First-principles data

Compound  Symmetry  Case  Theory  Remark  Result  experiment
BiTaS$_{4}$  #8  two-dimensional structure, 3-layer stack  PBE+D3(BJ)  doubtful: the cells may differ in a second way, such as a distortion that only some of them made, so their differences needn't come from the stated change  mean interlayer d-spacing 5.891 Å  -
Pb$_{2}$MgMoO$_{6}$  #87  -  r²SCAN+rVV10  doubtful  hole effective mass m$_{h}$* harmonically averaged over directions 0.667 m_0  -
Al$_{3}$InGa$_{2}$P$_{2}$Sb$_{4}$  #5  -  DFT-r2SCAN  -  theoretical density 4.556 g/cc; average distance from each atom to its closest neighbor 2.547 Å; lattice constant a 5.995 Å; b-axis length 17.93 Å; c 5.995 Å; ∠(a, c) of the conventional cell 90.24 °  -
MgO  #225  fluorine-on-oxygen substitution (FO), site fraction 1/16  DFT-PBEsol  -  lattice constant a 4.258 Å; average bond length at the dopant site (6 nearest neighbors) 2.219 Å; volume change per atom 3.456 %  -
wurtzite AlAs  P63mc  (10-10) surface, 13.9 Å film  DFT (LDA)  -  calculated direct gap E$_{g}$,dir 1.581 eV  bulk AlAs (F-43m): smallest direct gap = 3.1 eV (300 K, at Gamma)
ilmenite-type ZnSnO3  R-3  -  HSE06@PBE  -  calculated electronic band gap 2.98 eV  band gap = 3.7 eV (powder, optical absorption)
CuAlSnO$_{4}$  #74  nitrogen-on-oxygen substitution (NO) (2-fold site), doped with 12.5% nitrogen  DFT-PBEsol  -  electronic density of states near the Fermi level (within about 0.4 eV) 0.229 states/eV per atom; spin polarization near the Fermi level -50.48 %; net magnetic moment of the simulation cell (spin only) 1.046 μB; highest spin magnetic moment among all atomic sites 0.328 μB  -
Ta$_{6}$SnPb  #200  -  r²SCAN+rVV10  doubtful: the cell and its end members may not have kept one structure  ΔE$_{mix}$ vs. Pm-3n Ta$_{3}$Sn and Pm-3n Ta$_{3}$Pb -0.015 meV atom⁻¹  -
VWS3Se  P3m1  neutral vacancy on the Se sublattice, 24-atom host supercell, chemical potentials taken from the elemental phases  vdW-DF  doubtful: it includes the strain energy of another functional's geometry  ΔE$_{f}$ 1.54 eV  -
ordered Cd$_{0.5}$Zn$_{0.5}$Te  #160  (11-20) surface, 4.5 Å thick  PBE0@PBE  -  calculated direct gap E$_{g}$,dir 3.552 eV  -
alpha-HfNBr  -  neutral hafnium vacancy (VHf), relative to the pure elements, supercell of 24 atoms  DFT (LDA)  doubtful: it includes the strain energy of another functional's geometry  ΔE$_{f}$ 13.15 eV  -
HfSiO$_{4}$  #141  (110) surface, 7.0 Å thick  HSE06@PBE  -  conduction band minimum below the vacuum level 3.05 eV  -
ordered In$_{0.2}$Ga$_{0.4}$Al$_{0.4}$As  #8  (010) surface, 8.2 Å thick  DFT (LDA)  -  surface energy per unit area 0.80 J m⁻²  -
CdCl2-type CoCl$_{2}$  -  -  LAK  -  highest spin magnetic moment among all atomic sites 2.666 μB  ordered moment = 3.1 μB (rhombohedral, for Co, neutron diffraction)
HfZrO4  P-4m2  neutral Zr vacancy, 24-atom cell, from the pure elements  DFT-PBEsol  doubtful: it includes the strain energy of another functional's geometry  ΔE$_{f}$ 16.68 eV  -
L10 PtFe  #123  (110) surface, 3.8 Å thick  DFT-PBEsol  -  surface energy per unit area 2.45 J m⁻²  -
PbBr2  P42/mnm  (100) surface, 14.1 Å film  HSE06@PBE  doubtful: the step to a band edge, which was taken from another method's bands, may not hold here  calculated direct gap E$_{g}$,dir 3.618 eV  bulk PbBr2 (Pnma): band gap = 4.1 eV (8 K, two-photon excitation spectroscopy)
In$_{4}$Ga$_{4}$As$_{4}$Bi$_{3}$Sb  #160  -  LDA+SOC  doubtful: it includes the strain energy of another functional's geometry  ΔE$_{mix}$ vs. R3m InGaAsBi and R3m InGaAsSb 2.513 meV atom⁻¹  -
TiSnS2Te2  P3m1  -  r²SCAN+D3(BJ)  -  lattice constant a 3.732 Å; c 12.78 Å  -
ordered Hf$_{0.5}$Zr$_{0.5}$S$_{2}$  #12  two-dimensional structure, 2-layer stack  DFT (LDA)  -  ionisation energy 6.51 eV  -
BaPtSi$_{3}$  #107  neutral silicon antisite on the platinum site (SiPt), 25-atom simulation cell  DFT-PBEsol  -  average outward displacement of the defect's nearest neighbors 0.108 Å; largest host-atom relaxation distance 0.152 Å  -
ZrSSe  P3m1  sheet, 3 layers  DFT (LDA)  doubtful  conduction band minimum below the vacuum level 5.63 eV  -
pseudocubic CdIn$_{2}$Se$_{4}$  -  neutral indium antisite on the cadmium site (InCd), relative to the pure elements, supercell of 28 atoms  DFT-PBEsol  -  ΔE$_{f}$ 0.71 eV  -
body-centered cubic Ta  -  (111) surface, 5.7 Å thick  DFT (LDA)  -  electronic density of states near the Fermi level (within about 0.2 eV) 1.088 states/eV per atom  -
C15 LuAl$_{2}$  -  strontium-on-lutetium substitution (SrLu), site fraction 1/8  PET-OMAD-S (machine-learned potential)  -  ΔE$_{sub}$ 1.12 eV  -
cubic SrCl$_{2}$  -  -  HSE06@PBE  -  calculated largest gap near E$_{F}$ 6.563 eV; calculated occupied-unoccupied gap 6.563 eV  band gap = 7.5 eV (Cl K and L2)
Cu$_{3}$Sn$_{4}$O$_{12}$  #204  germanium-on-tin substitution (GeSn), doped with 12.5% germanium  DFT-r2SCAN  -  electronic density of states near the Fermi level (within about 0.4 eV) 0.229 states/eV per atom; spin polarization near the Fermi level 88.60 %; net magnetic moment of the simulation cell (spin only) 2 μB; highest spin magnetic moment among all atomic sites 0.227 μB  -
CrSb$_{2}$  #58  (001) surface, 7.8 Å thick  DFT-r2SCAN  not the ground state  electronic density of states near the Fermi level (within about 0.2 eV) 0.425 states/eV per atom; spin polarization near the Fermi level 50.29 %; highest spin magnetic moment among all atomic sites 3.744 μB  -
BaHfO2  R3m  (11-20) surface, 3.7 Å film  DFT (LDA)  doubtful  work function φ 1.34 eV  -
ordered In$_{0.5}$Ga$_{0.5}$Se  #164  two-dimensional structure, 3-layer stack  PBE+D3(BJ)  -  average distance from each atom to its closest neighbor 2.571 Å; thickness between the outermost atoms 21.52 Å; mean interlayer d-spacing 8.196 Å  -
ilmenite-type MnNiO$_{3}$  #148  neutral interstitial oxygen (O$_\text{i}$), 40-atom simulation cell  DFT-r2SCAN  -  net magnetic moment of the simulation cell (spin only) 8 μB; highest spin magnetic moment among all atomic sites 2.426 μB  -
NbW  #65  -  DFT-PBE  -  electronic density of states near the Fermi level (within about 0.2 eV) 0.574 states/eV per atom; average Fermi velocity 7.989 10⁵ m/s  -